formula & space group & system & theory & remark & result & experimental value \\
\hline
Cs2KBr3 & P-3m1 & - & DFT-PBEsol & - & calculated band-gap energy 4.25 eV & - \\
NaSr2InI2Br4 & P1 & - & DFT-PBEsol & - & directionally averaged hole effective mass (harmonic mean) 3.488 m₀; Voigt–Reuss–Hill shear modulus 4.74 GPa; VRH-averaged elastic modulus E 13.03 GPa; maximum phonon frequency at Γ (simulation cell) 144.6 cm^-1; ΔE_mix vs. R3 NaSr2InBr6 and R3 NaSr2InI6 5.861 meV atom⁻¹; isotropic Poisson ratio (VRH) 0.375 & - \\
Mg2Si & Fm-3m & -1% uniaxial strain along [111] & DFT-r2SCAN & - & cell volume per atom 21.0 Å^3/atom & unstrained Mg2Si (Fm-3m): volume 21.22 Å³/atom (diffraction) \\
ordered Mg0.5Zn0.5Se0.5S0.5 & P1 & using the MgCdSeS cell parameters & PET-MAD-S 1.6 (machine-learned potential) & without LO-TO splitting & highest-frequency Γ mode without LO–TO splitting 301 cm^-1 & - \\
yttrium monoaluminate & P3m1 & - & MACE-MPA-0 (machine-learned potential) & - & ΔEf -3.16 eV per atom & YAlO3 (perovskite, Pnma): formation enthalpy -1813.4 kJ/mol (298 K) \\
Au2CdSiSe2Te2 & Fmm2 & - & DFT-PBEsol & - & ΔEf -0.12 eV per atom & - \\
cubic vanadium(IV) carbide & - & applied [110]–[001] shear of +3.38% & PET-OMat-S (machine-learned potential) & without LO-TO splitting & highest-frequency Γ mode without LO–TO splitting 565 cm^-1 & - \\
ordered Cs1.5Rb0.5NaP & P3m1 & - & SevenNet-l3i5 (machine-learned potential) & - & cell volume per atom 37.8 Å^3/atom & - \\
ordered Mg0.5Zn0.5SiSb2 & I-4 & - & HSE12s & - & calculated direct band gap 1.228 eV & - \\
NaBa2SbO & P4/mmm & - & MACE-MPA-0 (machine-learned potential) & - & cell volume per atom 29.3 Å^3/atom & - \\
SrCaTiPtO6 & I-4 & - & MACE-MPA-0 (machine-learned potential) & - & cell volume per atom 12.2 Å^3/atom & - \\
K5AgO2Po & P4/mmm & - & DFT-PBEsol & - & ΔEf -0.97 eV per atom & - \\
ordered In0.4Ga0.6P0.4As0.6 & R3m & - & DFT-r2SCAN & - & ΔEf -0.41 eV per atom & - \\
ZrCu3NiGa & R3m & - & DFT-HSE06 & - & ΔEf -0.25 eV per atom & - \\
CaCdGa3 & F222 & - & DFT-r2SCAN & - & cell volume per atom 20.9 Å^3/atom & - \\
Al5N2P3 & R3m & under uniaxial strain of -2.4% in the [11-20] direction, other dimensions fixed & DFT-r2SCAN & - & elastic strain energy 5.823 meV atom⁻¹; uniaxial stress (+ tensile, − compressive) -4.950 GPa & - \\
YAgTe2 & C2/m & - & DFT-PBEsol & doubtful: it relaxed to a cell whose proportions differ from the given one's by over 8% & directionally averaged hole effective mass (harmonic mean) 0.193 m₀; Voigt–Reuss–Hill shear modulus 22.94 GPa; VRH-averaged elastic modulus E 60.81 GPa; isotropic Poisson ratio (VRH) 0.326; longitudinal acoustic velocity (polycrystalline average) 3.591 km/s & - \\
Nb2GaSb3 & P-4m2 & - & DFT-r2SCAN & - & DOS near EF (about ±0.2 eV) 0.262 states/eV per atom & - \\
VSnS2Se2 & P-3m1 & +2% biaxial strain in the (0001) plane, other dimensions held & OFR2 & - & total magnetic moment per atom 0.17 μ_B/atom & - \\
Ga2AlAs3 & P3m1 & at 2 GPa & PET-MAD-S 1.6+D3(BJ) (machine-learned potential) & - & cell volume per atom 21.9 Å^3/atom & - \\
CoPt2Ni & P2/m & +2.4% biaxial strain parallel to (001) & HSE12 & - & DOS near EF (about ±0.2 eV) 0.330 states/eV per atom; DOS spin polarization near EF -18.31 %; largest local spin magnetic moment μ_spin 2.335 μ_B; elastic strain energy 19.96 meV atom⁻¹; average in-plane stress (σxx + σyy)/2 (tensile > 0) 8.878 GPa & - \\
BaPdGe3 & I4mm & uniaxial strain ∥ [110]: -3% & DFT (LDA) & - & DOS near EF (about ±0.2 eV) 0.352 states/eV per atom; elastic strain energy 6.224 meV atom⁻¹; uniaxial stress (+ tensile, − compressive) -3.279 GPa & - \\
Al2ZrO5 & Cmcm & +1% biaxial strain parallel to (001) & DFT-PBEsol & doubtful: two programs disagree under PBEsol & static k value 23.0 & - \\
Pb6CdSTe6 & R3m & +1.5% biaxial strain parallel to (0001) & DFT-PBEsol & - & cell volume per atom 31.6 Å^3/atom & - \\
K2GeBr4 & C2/m & -1% biaxial strain parallel to (001) & DFT-r2SCAN & - & cell volume per atom 31.6 Å^3/atom & - \\
CaMnF6 & R-3 & uniaxial strain ∥ [0001]: -4.5% & DFT-r2SCAN & - & total magnetic moment per atom 0.38 μ_B/atom & - \\
MgTlAlSeTe3 & P1 & - & DFT-PBEsol & - & shear sound speed (polycrystalline) 1.611 km/s; elastic-constant Debye temperature TD 169.2 K & - \\
Tl2ZrCl4IBr & Cm & - & DFT-r2SCAN & doubtful: two programs disagree under PBEsol & c-axis lattice parameter 7.340 angstrom & - \\
PtCu3 & Pm-3m & - & MEAM (force field) & - & cell volume per atom 12.7 Å^3/atom & - \\
CaSn2Te3 & P-3m1 & - & TPSS & - & cell volume per atom 32.9 Å^3/atom & - \\
beta-MoGe2 & I4/mmm & - & LDA+SOC & - & DOS near EF (about ±0.2 eV) 0.248 states/eV per atom; mean carrier speed at the Fermi energy 3.845 10⁵ m/s & - \\
antiperovskite Mn4N & Pm-3m & - & HSE03 & - & DOS near EF (about ±0.2 eV) 0.642 states/eV per atom; DOS spin polarization near EF -83.71 %; largest local spin magnetic moment μ_spin 4.189 μ_B & ordered moment 3.9 μB (for Mn, corner site, neutron diffraction) \\